Computed values

| crystal | space group | case | measured | theory | remark | result |
|---|---|---|---|---|---|---|
| ordered Cd0.5Zn0.5O | I41/amd | lattice parameters set to MgZnO2 values | - | r2SCAN meta-GGA | - | mean distance to the nearest neighbour 2.000 Å; mean distance from the Cd site to its 6 nearest neighbours 2.180 Å |
| YZn4Ag | F-43m | - | - | DFT (PBEsol) | - | energy of formation -0.21 eV/atom |
| KTlSn2Br6 | R3 | - | - | r2SCAN meta-GGA | - | calculated band gap 2.65 eV |
| ordered Ga0.25Al0.75P0.75Sb0.25 | Pmm2 | - | - | GW (G0W0 from r2SCAN) | - | calculated band gap 1.57 eV |
| RuAl3 | Pmmn | - | - | rSCAN | - | density of states within about 0.2 eV of the Fermi level 0.585 states/eV per atom |
| SrPtP2 | P2/m | - | - | PET-OMAD-S (machine-learned potential) | - | energy of formation -0.94 eV/atom |
| MoNiGa | Imma | - | - | HSE06 hybrid DFT | - | density of states within about 0.2 eV of the Fermi level 0.359 states/eV per atom |
| B5Al2P4As3 | R3m | - | - | DFT (PBEsol) | - | elastic constant C33 285.0 GPa; elastic constant C44 40.44 GPa; Poisson's ratio (Hill average) 0.273; Vickers hardness (empirical estimate) 9.121 GPa; longitudinal speed of sound in a polycrystal 7.229 km/s; transverse speed of sound in a polycrystal 4.037 km/s |
| ZnSe | R3m | - | ZnSe (F-43m): thermal conductivity = 18 W/(m K) (300 K, CVD material); ZnSe (cubic, F-43m): thermal conductivity = 18 W/(m K) (single crystal) | PET-MAD-S 1.6 (machine-learned potential) | - | mean lattice thermal conductivity at 300 K 15.91 W/(m K); lattice thermal conductivity across the c axis at 300 K 16.82 W/(m K); mean lattice thermal conductivity at 300 K with a single isotope of each element 16.81 W/(m K) |
| WCuNi2 | I-4m2 | - | - | DFT (PBEsol) | - | energy of formation 0.11 eV/atom |
| D019 YMg3 | P63/mmc | - | - | N12-SX | - | density of states within about 0.2 eV of the Fermi level 0.575 states/eV per atom |
| LaPdNiZn | R3m | - | - | HSE12s | - | volume 19.5 Å³/atom |
| Sc2AlN3 | Immm | P = 5 GPa | - | evGW@r2SCAN | - | calculated band gap 1.88 eV |
| Y2Ir2Cu | Immm | uniaxial strain ∥ [010]: -4.5%, transverse dimensions constant | - | MACE-MPA-0 (machine-learned potential) | - | energy relative to the unstrained cell 24.09 meV/atom; uniaxial stress, positive in tension -9.476 GPa |
| CsRbSn2O3 | R-3m | - | - | HSE06 hybrid DFT | - | lattice constant a 6.152 Å; lattice constant c 16.33 Å; density 4.689 g/cm³; mean distance to the nearest neighbour 2.366 Å; shortest distance from Sn to its first shell of neighbours 2.048 Å; longest distance from Sn to its first shell of neighbours 2.048 Å |
| La2B2O4SeS | Cm | - | - | DFT (PBEsol) | - | static permittivity 9.7 |
| Mg3AgAl3Ge2 | P-62m | - | - | DFT (PBEsol) | - | bulk modulus 72 GPa |
| ε-Hf3N2 | - | - | - | LDA (VWN) | - | density of states within about 0.2 eV of the Fermi level 0.331 states/eV per atom |
| Hg3ZnSe3Te | R3m | - | - | DFT-LDA | doubtful: it includes the strain energy of another functional's geometry | energy of formation -0.24 eV/atom |
| Hf3In3Al2 | P-62m | - | - | optB88-vdW | - | calculated band gap 0.00 eV |
| ordered Cd0.5Zn0.5GeSb2 | I-4 | lattice parameters set to CdZnSn2Sb4 values | - | DFT (PBEsol) | - | lowest optical phonon at the zone centre (negative if imaginary) 47.57 cm⁻¹ |
| LaAg2In | Fm-3m | - | volume = 22.90 Å³/atom (diffraction) | HSE06 hybrid DFT | - | volume 23.6 Å³/atom |
| Sc3As2S | Immm | - | - | HSE06 hybrid DFT | - | lowest optical phonon at the zone centre (negative if imaginary) 118.0 cm⁻¹ |
| Zr3Zn | Pm-3m | - | - | r2SCAN meta-GGA | - | volume 20.5 Å³/atom |